{"compound": "AuGeBi", "space_group": "P3m1, No. 156", "method": "DFT-r2SCAN", "remark": "without LO-TO splitting", "highest Γ-point phonon frequency [1/cm]": 149}
{"compound": "CdO", "space_group": "Fm-3m", "system": "-1.6% uniaxial strain along [001]", "method": "DFT (LDA)", "remark": "without LO-TO splitting", "highest Γ-point phonon frequency [1/cm]": 337, "experimental value": "unstrained CdO (rocksalt, Fm-3m): highest zone-centre phonon = 262 cm⁻¹ (infrared measurements)"}
{"compound": "Na₂CdSnS₄", "space_group": "I4̄, No. 82", "system": "under +2.25% shear between [110] and [001]", "method": "DFT-PBEsol", "remark": "without LO-TO splitting", "highest Γ-point phonon frequency [1/cm]": 344}
{"compound": "ZrAlGa2", "space_group": "P4/mmm", "method": "DFT-r2SCAN", "remark": "without LO-TO splitting", "highest Γ-point phonon frequency [1/cm]": 295}
{"compound": "β-tin", "system": "ε_[100] = +1%, uniaxial", "method": "DFT-r2SCAN", "remark": "without LO-TO splitting", "highest Γ-point phonon frequency [1/cm]": 125, "experimental value": "unstrained Sn (β-Sn, I41/amd): highest zone-centre phonon = 132.5 cm⁻¹ (Γ5 mode, neutron scattering)"}
{"compound": "KCa₄Sb₃", "space_group": "P4/mmm, No. 123", "method": "DFT-HSE06", "remark": "without LO-TO splitting", "highest Γ-point phonon frequency [1/cm]": 212}
{"compound": "Hg2Zn4S3Se3", "space_group": "P3m1", "method": "DFT-HSE06", "remark": "without LO-TO splitting", "highest Γ-point phonon frequency [1/cm]": 328}
{"compound": "ScInW₂N₆", "space_group": "Pm, No. 6", "system": "under biaxial strain of -3% in the (100) plane, other dimensions fixed", "method": "DFT-PBEsol", "remark": "without LO-TO splitting", "highest Γ-point phonon frequency [1/cm]": 993}
{"compound": "ScZrRhCu", "space_group": "F4̄3m, No. 216", "system": "at a pressure of 3 GPa", "method": "DFT-HSE06", "remark": "without LO-TO splitting", "highest Γ-point phonon frequency [1/cm]": 241}
{"compound": "SnSeTe", "space_group": "P3̄m1, No. 164", "system": "(0001) plane strained biaxially by -1.5%", "method": "rVV10", "remark": "without LO-TO splitting", "highest Γ-point phonon frequency [1/cm]": 162}
{"compound": "Cd₂HgMgSe₄", "space_group": "Pmm2, No. 25", "system": "using the Cd₂HgMgS₄ cell parameters", "method": "DFT-PBEsol", "remark": "without LO-TO splitting", "highest Γ-point phonon frequency [1/cm]": 358}
{"compound": "ordered CdS₀.₅Te₀.₅", "space_group": "I4̄2d, No. 122", "method": "optPBE-vdW", "remark": "without LO-TO splitting", "highest Γ-point phonon frequency [1/cm]": 250}
{"compound": "TiOsCoGa", "space_group": "F-43m", "system": "on the lattice of TiFeCoGa", "method": "DFT-PBEsol", "remark": "without LO-TO splitting", "highest Γ-point phonon frequency [1/cm]": 313}
{"compound": "Hf₅Si", "space_group": "R32, No. 155", "method": "DFT-HSE06", "remark": "without LO-TO splitting", "highest Γ-point phonon frequency [1/cm]": 319}
{"compound": "BaLaAuGa", "space_group": "F-43m", "method": "DFT-PBEsol", "remark": "without LO-TO splitting", "highest Γ-point phonon frequency [1/cm]": 115}
{"compound": "Ti₂B", "space_group": "R3̄m, No. 166", "method": "DFT-PBEsol", "remark": "without LO-TO splitting", "highest Γ-point phonon frequency [1/cm]": 560}
{"compound": "HfTa₂Nb₂", "space_group": "C2/m, No. 12", "system": "using the TiTa₂Nb₂ cell parameters", "method": "DFT-PBEsol", "remark": "without LO-TO splitting", "highest Γ-point phonon frequency [1/cm]": 172}
{"compound": "MgTlO₆I", "space_group": "P312, No. 149", "system": "at a pressure of 4 GPa", "method": "DFT (LDA)", "remark": "without LO-TO splitting", "highest Γ-point phonon frequency [1/cm]": 719}
{"compound": "IrPdO₄", "space_group": "Cmmm, No. 65", "system": "(001) plane strained biaxially by +1.5%", "method": "DFT-PBEsol", "remark": "doubtful; without LO-TO splitting", "highest Γ-point phonon frequency [1/cm]": 695}
{"compound": "Ni₃InSn₂", "space_group": "P6/mmm, No. 191", "system": "(0001) plane strained biaxially by -1.5%", "method": "DFT-PBEsol", "remark": "without LO-TO splitting", "highest Γ-point phonon frequency [1/cm]": 270}
{"compound": "PdPt₅Ag₂", "space_group": "Immm, No. 71", "method": "EAM (force field)", "remark": "without LO-TO splitting", "highest Γ-point phonon frequency [1/cm]": 219}
{"compound": "HfTa₂WC₄", "space_group": "Pmm2, No. 25", "method": "PET-OMAD-S (machine-learned potential)", "remark": "without LO-TO splitting", "highest Γ-point phonon frequency [1/cm]": 694}
{"compound": "KLaSn₂O₆", "space_group": "C2/m, No. 12", "system": "using the KLaTi₂O₆ cell parameters", "method": "DFT-r2SCAN", "remark": "without LO-TO splitting", "highest Γ-point phonon frequency [1/cm]": 841}
{"compound": "Y2O3", "space_group": "Pbcn", "system": "at 15 GPa", "method": "DFT-PBEsol", "remark": "without LO-TO splitting", "highest Γ-point phonon frequency [1/cm]": 627, "experimental value": "Y2O3 (Ia-3) at ambient pressure: highest zone-centre phonon = 592 cm⁻¹ (powder, Raman)"}
{"compound": "LaAgCdSb₂", "space_group": "P3m1, No. 156", "system": "under +1.5% shear between [112̄0] and [11̄00]", "method": "DFT-r2SCAN", "remark": "without LO-TO splitting", "highest Γ-point phonon frequency [1/cm]": 143}
{"compound": "SnCl3Br", "space_group": "Pmn21", "system": "at 4.5 GPa", "method": "r2SCAN+D3(BJ)", "remark": "without LO-TO splitting", "highest Γ-point phonon frequency [1/cm]": 402}
{"compound": "Ta₃Pt₄Cu", "space_group": "Pmmm, No. 47", "method": "DFT-r2SCAN", "remark": "without LO-TO splitting", "highest Γ-point phonon frequency [1/cm]": 187}
{"compound": "ScCu₂YO₄", "space_group": "P3̄m1, No. 164", "method": "DFT-PBEsol", "remark": "without LO-TO splitting", "highest Γ-point phonon frequency [1/cm]": 733}
{"compound": "RuCuBi₂O₆", "space_group": "R3, No. 146", "system": "at a pressure of 4 GPa", "method": "DFT-PBEsol", "remark": "not the ground state; without LO-TO splitting", "highest Γ-point phonon frequency [1/cm]": 601}
{"compound": "ordered Zn₀.₅Hg₀.₅S", "space_group": "P3m1, No. 156", "system": "using the ZnHgSe₂ cell parameters", "method": "SevenNet-l3i5+D3(BJ) (machine-learned potential)", "remark": "without LO-TO splitting", "highest Γ-point phonon frequency [1/cm]": 262}
{"compound": "Ga₆PSb₅", "space_group": "P3m1, No. 156", "method": "PET-MAD-S 1.6 (machine-learned potential)", "remark": "without LO-TO splitting", "highest Γ-point phonon frequency [1/cm]": 341}
{"compound": "NbCu₂", "space_group": "Immm, No. 71", "method": "DFT-PBEsol", "remark": "without LO-TO splitting", "highest Γ-point phonon frequency [1/cm]": 232}